Computed values

crystal & symmetry & case & method & calculated band gap [eV] & measured \\
\hline
tetragonal Ca$_{2}$MgAuN & P4/mmm, tetragonal & - & r2SCAN+SOC & 0.0 & - \\
Y3GaO6 & Cmc21 & +2.4% uniaxial strain along [100] & HSE06 & 5.3 & unstrained Y3GaO6 (Cmc21): band gap 5.49 eV (powder, UV-visible absorption) \\
monoclinic KLa$_{2}$NbO$_{6}$ & C2/m, monoclinic & - & PBEsol & 3.8 & - \\
tetragonal HfPdCu & I4mm, tetragonal & (110)-plane biaxial strain: -1.5%, cell clamped out of plane & HSE06 & 0.0 & - \\
AgAlSeSO8 & C2/m & C2/m order with 0% unlike pairs & HSE06 & 4.5 & - \\
monoclinic Nb$_{2}$NiBi & P2$_{1}$/m, monoclinic & (010) in-plane biaxial strain of -0.5% & HSEsol+SOC & 0.0 & - \\
Zn2SiO4 & I-42d & at 2.5 GPa & DD-r2SCANH & 6.2 & Zn2SiO4 (willemite, R-3) at ambient pressure: band gap 5.4 eV \\
monoclinic TaPtSe$_{4}$ & C2/c, monoclinic & - & MS-B86bl & 0.0 & - \\
monoclinic C$_{14}$H$_{10}$ & P2$_{1}$, monoclinic & - & HSE06+D3(BJ) & 3.6 & - \\
monoclinic FePtPdNi & P2/m, monoclinic & - & r2SCAN & 0.0 & - \\
tetragonal BaRu$_{2}$SiP & I4mm, tetragonal & uniaxial strain ε = -3% along [001] & HSE06 & 0.0 & - \\
trigonal CuScSe$_{2}$ & P3m1, trigonal & - & r2SCAN & 0.9 & - \\